DFT results

[RPBE] spinel tritin tetranitride (space group Fd-3m): lattice parameter along the a axis = 9.201 Å [measured: a = 9.037 Å (γ, spinel)]
[optB86b-vdW] rock-salt lithium chloride: longitudinal sound velocity = 5.61 km/s, shear-wave speed = 3.37 km/s, T_D = 435 K [measured: longitudinal speed of sound 5.26 km/s (298 K), transverse speed of sound 3.046 km/s (rock salt, 295 K, Hill average of measured single-crystal constants, ultrasonic pulse), Debye temperature 422 K (calorimetric, low-temperature limit)]
[r²SCAN] Ca2AlNbO6 (space group P21/c), using the r2SCAN-rVV10 relaxed structure: optical permittivity ε_opt = 4.24
[PBE0] CaZn2N2 (space group P-3m1), structure relaxed at the r²SCAN level: calculated min. direct gap = 2.55 eV [measured: band gap 1.9 eV (crystalline CaZn2N2, powder, 300 K, optical absorption)]
[GGA-PBEsol] Aurivillius-phase strontium bismuth niobium oxide (space group Cmc21) (remark: without LO-TO splitting): highest phonon wavenumber at q = 0 (without LO–TO splitting) = 870 cm-1
[PBE0] half-Heusler ZrCoSb (space group F-43m): calculated min. direct gap = 3.25 eV
[rev-vdW-DF2] Hg3AsS4Br (space group P63mc): lattice parameter along the a axis = 7.531 Å, lattice parameter c = 9.287 Å [measured: a = 7.437, c = 9.347 Å (single crystal, 293 K, single-crystal X-ray diffraction)]
[GGA-PBE] lithium trivanadate (LiV3O8) (space group P21/m) (remark: the highest polar mode's): long-wavelength transverse optical (TO) phonon frequency = 1012 cm-1
[HSE] L12-ordered CoPt3: atomic volume = 15 Å^3/atom [measured: volume 14.06 Å³/atom (diffraction)]
[B3LYP] perovskite potassium trifluoromagnesate (space group Pm-3m): shear modulus of a randomly oriented polycrystal = 46.0 GPa, polycrystalline elastic modulus E = 114 GPa, isotropic Poisson ratio ν = 0.237, elastic constant C11 = 131 GPa, elastic constant C12 = 42.9 GPa, elastic constant C13 = 42.9 GPa [measured: shear modulus 48.8 GPa, Poisson's ratio 0.233 (cubic perovskite, 293 K, Hill average of single-crystal elastic constants, ultrasonic pulse), C11 138 GPa, C12 44.1 GPa (298 K, ultrasonic pulse superposition)]
[rVV10] Ca4LaO(BO3)3 (space group Cm): ΔE_f = -3.2 eV/atom
[r2SCAN0] cubic ruthenium diselenide: lattice parameter along the a axis = 5.929 Å [measured: a = 5.933 Å (pyrite)]